First-principles data

Re2WMoTe8 in Pm by PBE+D3(BJ) => volume 24 Å^3/atom
YLuO3 in P3m1, +1.6% uniaxial deformation along [0001] by r2SCAN meta-GGA => volume 13 Å^3/atom
MgCo2O3 in P3m1 by rigid-ion Morse (force field) => modulus of rigidity (Hill average) 32.24 GPa, Hill Young's modulus EH 88.60 GPa, C11 170.4 GPa, C12 109.9 GPa, C13 97.25 GPa, C33 127.7 GPa
B2 rubidium bromide, +2.25% strain along the [110] axis, no transverse cell relaxation by DFT (PBEsol) => mh* (harmonic average over directions) 1.119 m0, total energy per atom referenced to zero strain 1.209 meV/atom, σ_uniaxial (tensile > 0) 0.606 GPa
nickel monosilicide in Pmmn, -1.5% uniaxial deformation along [100] by DFT (PBEsol) => lowest zone-center optical phonon frequency (negative if imaginary) 175.7 cm^-1
In4P2AsSb in Pmm2, +2.25% strain along the [010] axis, no transverse cell relaxation by DFT (PBE) => avg. NN distance rNN 2.671 Å, shortest Sb nearest-neighbour distance 2.828 Å, longest Sb–neighbour distance in the first coordination sphere 2.835 Å
NbSSe in P-6m2, +1.5% strain along the [1-100] axis, no transverse cell relaxation by PBE+D3(BJ) (remark: doubtful: the differences between the cells may be largely numerical noise or rounding) => DOS within ~0.2 eV of EF 0.907 states/eV per atom
BST50 in Fm-3m, +1.12% [001]/[110] shear strain by DFT (PBE) => me* 0.60 m0
rhombohedral germanium selenide in R3m, under biaxial strain of +2% in the (0001) plane, other dimensions fixed by DFT (PBEsol) => lowest zone-center optical phonon frequency (negative if imaginary) 45.22 cm^-1
germanium-II by GFN1-xTB (tight binding) => volume 19 Å^3/atom; vs observed: Ge (Fd-3m): volume 22.63 Å³/atom (diffraction)
InAlO3 in P63/mmc, +0.5% uniaxial strain along [0001] by PET-OMat-S (machine-learned potential) (remark: without LO-TO splitting) => highest Γ-point phonon frequency 736 cm^-1
ordered GeSe0.5Te0.5 in P4/mmm by DFT (PBEsol) => modulus of rigidity (Hill average) 46.89 GPa, Hill Young's modulus EH 112.2 GPa, C11 123.5 GPa, C12 62.33 GPa, C13 0.49 GPa, C33 181.1 GPa
molybdenum ditelluride, two-dimensional (2D) nanosheet by DFT-LDA => computed direct gap Eg,dir 1.161 eV
Fe2CoNiB2 in Cm by SevenNet-0 (machine-learned potential) => lowest zone-center optical phonon frequency (negative if imaginary) 144.3 cm^-1
antifluorite Rb2S in Fm-3m, -2% biaxial strain in the (001) plane by GW (G0W0 from LDA) => computed direct gap Eg,dir 3.946 eV
Ag3TaSe2Te2 in Cmm2 by PET-OMat-S (machine-learned potential) (remark: without LO-TO splitting) => highest Γ-point phonon frequency 242 cm^-1
LaLuTi2O6 in P4/mmm by DFT (PBE) => volume 12 Å^3/atom
CsO in Immm, at 2 GPa by DFT-LDA (remark: without LO-TO splitting) => highest Γ-point phonon frequency 868 cm^-1; vs observed: CsO (Immm) at ambient pressure: highest zone-centre phonon 742 cm⁻¹ (by Raman scattering)
TiMo5 in P4/mmm, +1% uniaxial deformation along [100] by DFT (PBE) => total energy per atom referenced to zero strain 1.356 meV/atom, σ_uniaxial (tensile > 0) 3.045 GPa
HfSeTe in P-6m2 by DFT (PBE) => DOS within ~0.2 eV of EF 0.320 states/eV per atom
ordered Zr0.25Ti0.75O2 in Cm, +1% uniaxial deformation along [100] by rigid-ion Morse (force field) => volume 12 Å^3/atom
CaH2O2 in P-3m1 by DFT-LDA => average electronic part of the relative permittivity 2.802, static refractive index n(0) averaged over directions 1.674, signed birefringence (nε − nω) -0.073; vs observed: refractive index 1.574 (at 589 nm), size of the birefringence 0.029 (portlandite, optically negative)
3R-CaSi2 in R-3m, +2.4% biaxial strain in the (0001) plane by PET-OMat-S (machine-learned potential) (remark: without LO-TO splitting) => highest Γ-point phonon frequency 376 cm^-1; vs observed: unstrained CaSi2 (layered Zintl phase, R-3m): highest zone-centre phonon 415 cm⁻¹ (powder, Raman spectroscopy)
MoNbN2 in I4_1/amd by DFT-LDA => DOS within ~0.2 eV of EF 0.595 states/eV per atom
Ca3FeN3 in P6_3/m, -0.5% biaxial strain parallel to (0001) by DFT (PBEsol) => DOS within ~0.4 eV of EF 0.318 states/eV per atom, maximum local spin moment 1.698 μB, total energy per atom referenced to zero strain 0.511 meV/atom, average in-plane stress (σxx + σyy)/2 (tensile > 0) -0.941 GPa
tantalum pentoxide in Cmmm, +3% uniaxial deformation along [100] by PET-OMAD-S (machine-learned potential) => lowest zone-center optical phonon frequency (negative if imaginary) -48.56 cm^-1
TaNbW2Se8 in Pmm2, -0.8% biaxial strain parallel to (010) by rev-vdW-DF2 => longest Ta–neighbour distance in the first coordination sphere 2.586 Å, relative change in the (010) interplanar spacing 0.316 %
alpha-beryllium oxide, +1.6% biaxial strain parallel to (10-10) by RPBE => computed direct gap Eg,dir 7.417 eV; vs observed: unstrained BeO (wurtzite, P63mc): band gap 10.6 eV
ordered HfSe0.5Te1.5 in Pm by RPBE (remark: doubtful) => DOS within ~0.2 eV of EF 0.131 states/eV per atom
HfZrTiO6 in Imm2 by DFT (PBEsol) => enthalpy of formation -3.3 eV atom⁻¹
HfGeSi4O12 in C2 by DFT (PBEsol) => volume 14 Å^3/atom
Mo2ZrN3 in P-3m1 by MACE-MPA-0 (machine-learned potential) => volume 11 Å^3/atom